Simulation summary

orthorhombic Mg6Ir in #63 / r²SCAN / shear modulus μ: 29 GPa / Young's modulus (Y): 74 GPa
hexagonal Ta2CAs in #194 / r²SCAN / shear modulus μ: 138 GPa / Young's modulus (Y): 346 GPa
orthorhombic Y3Cu9Al2 in #71 / r²SCAN / shear modulus μ: 39 GPa / Young's modulus (Y): 104 GPa
hexagonal TlCuTe in #187 / r2SCAN+rVV10 / shear modulus μ: 16 GPa / Young's modulus (Y): 41 GPa
orthorhombic SrCd4Sn2 in #65 / r²SCAN / shear modulus μ: 13 GPa / Young's modulus (Y): 35 GPa
AgAl3As2Te2 in P-4m2 / r²SCAN / shear modulus μ: 26 GPa / Young's modulus (Y): 67 GPa
rhombohedral Gd15Bi16ScO48 in #146 / r²SCAN / shear modulus μ: 36 GPa / Young's modulus (Y): 94 GPa
orthorhombic BaPd2Zn3 in #63 / r²SCAN / shear modulus μ: 24 GPa / Young's modulus (Y): 65 GPa
tetragonal Co5Ru11 in #123 / r²SCAN / shear modulus μ: 70 GPa / Young's modulus (Y): 191 GPa
monoclinic ScInS3 in #12 / r2SCAN+rVV10 / shear modulus μ: 36 GPa / Young's modulus (Y): 91 GPa
ZrBeB in P63/mmc / r²SCAN / shear modulus μ: 159 GPa / Young's modulus (Y): 367 GPa
monoclinic Ge2MoO6 in #15 / r2SCAN+U / shear modulus μ: 50 GPa / Young's modulus (Y): 125 GPa
trigonal HfZr2N3 in #164 / r²SCAN / shear modulus μ: 159 GPa / Young's modulus (Y): 397 GPa
orthorhombic Ti6Ge5 in #72 / r2SCAN+rVV10 / shear modulus μ: 95 GPa / Young's modulus (Y): 234 GPa
tetragonal NdAuGa3 in #107 / r²SCAN / shear modulus μ: 37 GPa / Young's modulus (Y): 98 GPa
GdPd2Ga in Pnma / r²SCAN / shear modulus μ: 34 GPa / Young's modulus (Y): 94 GPa
cubic MnGa4 in #229 / r²SCAN / shear modulus μ: 68 GPa / Young's modulus (Y): 162 GPa
LaMgPdSi2 in P4/nmm / r²SCAN / shear modulus μ: 54 GPa / Young's modulus (Y): 135 GPa
monoclinic Ag8Cd3Sn4VSe12S4 in #8 / r2SCAN+rVV10 / shear modulus μ: 12 GPa / Young's modulus (Y): 33 GPa
orthorhombic NbW2Mo in #71 / r²SCAN / shear modulus μ: 122 GPa / Young's modulus (Y): 319 GPa
monoclinic Ta3Nb2Ru in #12 / r²SCAN / shear modulus μ: 81 GPa / Young's modulus (Y): 216 GPa
triclinic Hf14ZrVO32 in #1 / r²SCAN / shear modulus μ: 98 GPa / Young's modulus (Y): 253 GPa
trigonal Ti8Sn4ON3 in #164 / r²SCAN / shear modulus μ: 64 GPa / Young's modulus (Y): 166 GPa
monoclinic ScZr5N4 in #12 / PBEsol / shear modulus μ: 93 GPa / Young's modulus (Y): 238 GPa
monoclinic YAg3Cl6 in #12 / r²SCAN / shear modulus μ: 7 GPa / Young's modulus (Y): 20 GPa
CaAl2 in Imma / r²SCAN / shear modulus μ: 37 GPa / Young's modulus (Y): 92 GPa; vs lab value: CaAl2 (Fd-3m): Young's modulus = 85.5 GPa (nanoindentation)
tetragonal Sc4Mg3Cu in #123 / r²SCAN / shear modulus μ: 30 GPa / Young's modulus (Y): 77 GPa
Lu16Bi15IrO48 in R3 / r²SCAN / shear modulus μ: 44 GPa / Young's modulus (Y): 114 GPa
monoclinic hexaindium heptasulfide (In6S7) in #11 / r2SCAN+rVV10 / shear modulus μ: 24 GPa / Young's modulus (Y): 62 GPa
trigonal BaLa4Ti4O15 in #158 / r²SCAN / shear modulus μ: 75 GPa / Young's modulus (Y): 193 GPa
hexagonal MgPt2Ge in #194 / r²SCAN / shear modulus μ: 47 GPa / Young's modulus (Y): 127 GPa
rhombohedral Bi3AsTe6 in #160 / r2SCAN+rVV10 / shear modulus μ: 19 GPa / Young's modulus (Y): 48 GPa